Calculated properties

tetragonal AlIn2N3 (I-4m2, no. 119) | LDA | volume: 13 Å³ per atom
scheelite-type NaO4I | PBEsol | volume: 14 Å³ per atom; vs measured: volume 14.18 Å³/atom (diffraction)
monteponite (cadmium monoxide), under an applied pressure of 8 GPa | PBEsol | volume: 12 Å³ per atom; vs measured: CdO (Fm-3m) at ambient pressure: volume 12.94 Å³/atom (diffraction)
delafossite copper(I) gallium oxide (R-3m, no. 166), +2.4% (0001) biaxial strain | PET-OMat-S (machine-learned potential) | volume: 12 Å³ per atom; vs measured: unstrained CuGaO2 (R-3m): volume 11.32 Å³/atom (diffraction)
β-cristobalite silicon(IV) oxide (I-42d, no. 122), under an applied pressure of 8 GPa | non-SCC DFTB (tight binding) (remark: doubtful: it relaxed to a cell whose proportions differ from the given one's by over 8%) | volume: 10 Å³ per atom; vs measured: SiO2 (P3221) at ambient pressure: volume 12.55 Å³/atom (diffraction)
antifluorite Na2Se (Fm-3m), +2% biaxial strain in the (001) plane | PBEsol | volume: 27 Å³ per atom; vs measured: unstrained Na2Se (Fm-3m): volume 26.31 Å³/atom (diffraction)
α-calcium difluoride, under an applied pressure of 4 GPa | PBE | volume: 13 Å³ per atom; vs measured: CaF2 (Fm-3m) at ambient pressure: volume 13.59 Å³/atom (298 K, diffraction)
tetragonal Mg4Sc (I4/m, no. 87) | vdW-DF-C09 | volume: 23 Å³ per atom